DFT results

trigonal Nb14GaLi13O28 [P-3, #147] by r2SCAN → volume per atom 9.8 A^3/atom
cubic Ti2Pr2O7 [Fd-3m, #227] by r2SCAN → volume per atom 12.7 A^3/atom
trigonal V2O5 [P-3m1, #164], NSP calculation by r2SCAN → volume per atom 19.2 A^3/atom; vs experiment: V2O5 (Pmmn): volume = 12.65 Å³/atom (diffraction)
Sc2Re3Al [P63/mmc] by r2SCAN → volume per atom 17.0 A^3/atom
GdAg4Cu4In3Ga4Se16 [P-4] by HSEsol → volume per atom 24.5 A^3/atom
monoclinic TiNd3SrLiO8 [Cm, #8] by r2SCAN → volume per atom 13.0 A^3/atom
triclinic CuNiZrSc7Ge6 [P-1, #2] by r2SCAN → volume per atom 18.7 A^3/atom
monoclinic TaAlO4 [C2/m, #12] by r2SCAN+rVV10 → volume per atom 11.7 A^3/atom; vs experiment: volume = 11.73 Å³/atom (diffraction)
cubic SnMg6O8 [Fm-3m, #225] by HSE06 → volume per atom 10.4 A^3/atom
orthorhombic Cu4V3 [Cmme, #67] by PBEsol → volume per atom 12.0 A^3/atom
orthorhombic MgNaPO4 [Pnma, #62] by r2SCAN → volume per atom 10.7 A^3/atom; vs experiment: MgNaPO4 (P212121): volume = 10.93 Å³/atom (diffraction)
trigonal YTm6P3S6 [P-31m, #162] by r2SCAN → volume per atom 23.8 A^3/atom
Co3Ga4 [Amm2], no spin by r2SCAN → volume per atom 12.6 A^3/atom
MnTi2O6 [P21/c] by r2SCAN → volume per atom 10.0 A^3/atom
tetragonal CaN9 [I422, #97] by r2SCAN → volume per atom 19.4 A^3/atom
hexagonal Al2BeC2 [P63/mmc, #194] by r2SCAN → volume per atom 10.1 A^3/atom